Computed values

According to GGA-PBEsol, Nb3C2 in R3m, #160 has a cell volume per atom of 12.8 Å3/atom. According to SG4, K2CuBr in Cmcm, #63 has a cell volume per atom of 35.1 Å3/atom. According to HSE12, CaCu4P2 in R-3m, #166 has a cell volume per atom of 15.1 Å3/atom. According to PET-OMat-S (machine-learned potential), Sr3CaRh6Mg2 in R3m, #160 has a cell volume per atom of 20.2 Å3/atom. At the TM level, ordered Sc0.5In0.5N in R3m, #160 shows a cell volume per atom of 15.1 Å3/atom. At the r²SCAN level, Mg3NiO4 in Pm-3m (+3% uniaxial strain along [110]) shows a cell volume per atom of 9.3 Å3/atom. According to GGA-PBEsol, LuScZnIn in I4/mmm, #139 (+1.5% biaxial strain in the (110) plane) has a cell volume per atom of 21.1 Å3/atom. At the PET-OMat-S (machine-learned potential) level, MgBeSn2P2As2 in P1, #1 (+2% biaxial strain in the (001) plane) shows a cell volume per atom of 24.5 Å3/atom. At the r²SCAN level, Ti2CSb in P63/mmc, #194 shows a cell volume per atom of 14.9 Å3/atom. At the GGA-PBEsol level, Sr6AsN in C2/m, #12 (-2% uniaxial strain along [100]) shows a cell volume per atom of 37.9 Å3/atom. At the PET-OMat-S (machine-learned potential) level, In3AlAs2Sb2 in P3m1, #156 shows a cell volume per atom of 31.4 Å3/atom. At the DFT-LDA level, sphalerite-type CdSe (+1.5% biaxial strain in the (111) plane) shows a cell volume per atom of 27.4 Å3/atom. Experiment gives unstrained CdSe (P63mc) a volume of 28.05 Å³/atom (diffraction). At the PET-OMat-S (machine-learned potential) level, BaPt3Cu2 in P6/mmm, #191 shows a cell volume per atom of 18.5 Å3/atom. At the HSE level, Ca4MgTe4S in Immm, #71 shows a cell volume per atom of 29.5 Å3/atom. According to optB86b-vdW, 3R-MoSe2 (+0.5% uniaxial strain along [1-100]) has a cell volume per atom of 20.5 Å3/atom. At the r²SCAN level, GaAlB2N4 in Amm2 (+1.6% biaxial strain in the (001) plane) shows a cell volume per atom of 8.4 Å3/atom.